First-principles data

Calculations on AlTiBi$_{2}$O$_{6}$ [R3] with GGA-PBEsol yield a DOS within ~0.2 eV of E$_{F}$ of 0.328 states/eV per atom. With GGA-PBEsol, we obtain for zinc-blende CdS [F-43m] an electron band mass of 0.11 m0. Measurements on CdS (wurtzite, P63mc) find an electron mass of 0.205 m_e (single crystal, exciton magneto-absorption). Calculations on HgAgAsS$_{3}$ [Cc] with LDA (remark: doubtful) yield a hole conductivity effective mass (directional harmonic mean) of 0.944 m0. Calculations on Lu$_{2}$Si$_{3}$N$_{4}$O$_{3}$ [P-42$_{1}$m] with r²SCAN yield a C$_{13}$ of 85.98 GPa, a C$_{33}$ of 308.9 GPa, a C$_{44}$ of 84.33 GPa, a Poisson's ratio (Voigt–Reuss–Hill average) of 0.255, a longitudinal sound velocity v$_{l}$ (polycrystalline) of 6.901 km/s and a transverse wave speed c$_{T}$ in a polycrystalline solid of 3.956 km/s. Calculations on CuAuTa$_{6}$ [Pm-3] with GGA-PBE yield a DOS within ~0.2 eV of E$_{F}$ of 1.386 states/eV per atom. Calculations on CdAg [Pm-3m] with PBEsol+D3(BJ) yield an average volume per atom of 17.1 A^3/atom. As measured, CdAg (Pm-3m) has a volume of 18.46 Å³/atom (diffraction). With MACE-MPA-0 (machine-learned potential), we obtain for Ga$_{3}$InO$_{6}$ [R-3] (ordered R-3 structure with 12% unlike-atom pairs) an average volume per atom of 10.8 A^3/atom. Calculations on PtNiGeSi [Pmn21] (-1.5% uniaxial strain along [010]) with PET-OMat-S (machine-learned potential) yield a ΔE vs. the undeformed cell of 0.849 meV atom⁻¹ and a σ (uniaxial, tension positive) of -1.179 GPa. With revPBE, we obtain for marcasite-type NiSb$_{2}$ an average volume per atom of 22.3 A^3/atom. In experiments on it, the volume is 20.95 Å³/atom (diffraction). Calculations on InScSe$_{2}$Te [R3m] with PBE+D3(BJ) yield a formation energy from the elements of -0.90 eV per atom. With LDA, we obtain for ZnCdMgO$_{3}$ [P3m1] (remark: doubtful) a hole conductivity effective mass (directional harmonic mean) of 1.126 m0. Calculations on rock-salt ZrC [Fm-3m] with PET-MAD-S 1.6 (machine-learned potential) yield a longitudinal sound velocity v$_{l}$ (polycrystalline) of 8.011 km/s, a transverse wave speed c$_{T}$ in a polycrystalline solid of 4.887 km/s and an elastic-constant Debye temperature T$_{D}$ of 680.4 K. In the lab, it shows a longitudinal speed of sound of 8.24 km/s (298 K) and a Debye temperature of 587 K (diffraction). Calculations on Nb$_{3}$Zr$_{2}$N$_{5}$ [R-3m] (under 4.5 GPa pressure) with GGA-PBE yield an average volume per atom of 11.1 A^3/atom. With GGA-PBE, we obtain for Mg$_{8}$S$_{7}$Se [P3m1] (remark: doubtful: it includes the strain energy of another functional's geometry) a formation energy from the elements of -1.36 eV per atom. Calculations on a 2D sheet of PtZrS$_{2}$Se$_{2}$ (in-plane uniaxial ε = +3%, ⊥ shortest lattice translation) with revPBE yield an electron band mass of 0.44 m0. Calculations on BiAsO4 [Cmmm] (on the lattice of BiVO4) with GGA-PBE yield a ⟨d$_{NN}$⟩ of 1.954 Å and a mean distance d$_{avg}$ of the 6 nearest atoms from the As site of 1.927 Å.